{"compound": "Cs3Cu3P2", "space_group": "R-3m", "method": "r2SCAN meta-GGA", "formation energy from the elements [eV per atom]": -0.39}
{"compound": "cinnabar mercury telluride", "method": "HSE06+D3", "formation energy from the elements [eV per atom]": -0.18, "experiment": "HgTe (cubic, F-43m): formation enthalpy = -32.2 kJ/mol (298 K)"}
{"compound": "U2B2O8(SeO3)", "space_group": "P-1", "method": "r2SCAN+D4", "formation energy from the elements [eV per atom]": -2.58}
{"compound": "Pb₇GdTh₈Cl₄₈", "space_group": "P3̄", "method": "r2SCAN+rVV10", "formation energy from the elements [eV per atom]": -2.13}
{"compound": "LiMgAlP₂", "space_group": "P4̄m2", "method": "r2SCAN meta-GGA", "formation energy from the elements [eV per atom]": -0.70}
{"compound": "CaTbGe3", "space_group": "Pmmn", "method": "r2SCAN meta-GGA", "formation energy from the elements [eV per atom]": -0.68}
{"compound": "barium trititanate (BaTi₃O₇)", "space_group": "C2/m", "method": "r2SCAN meta-GGA", "formation energy from the elements [eV per atom]": -3.36}
{"compound": "HoIrIn", "space_group": "P6̄2m", "method": "r2SCAN meta-GGA", "formation energy from the elements [eV per atom]": -0.83}
{"compound": "spinel zinc chromite", "method": "r2SCAN+U", "formation energy from the elements [eV per atom]": -2.26, "experiment": "formation enthalpy = -1550 kJ/mol (298 K, thermochemical tables)"}
{"compound": "NaMn₅Al₄Si₅O₂₀(AsO₄)", "space_group": "I4̄c2", "method": "r2SCAN+U", "formation energy from the elements [eV per atom]": -2.78}
{"compound": "AgTa2Se4", "space_group": "Pmm2", "method": "r2SCAN meta-GGA", "formation energy from the elements [eV per atom]": -0.76}
{"compound": "Maddrell's salt (NaPO3)", "space_group": "P21/c", "method": "r2SCAN meta-GGA", "formation energy from the elements [eV per atom]": -2.41, "experiment": "NaPO3 (phase not stated): formation enthalpy = -288.6 kcal/mol (298 K)"}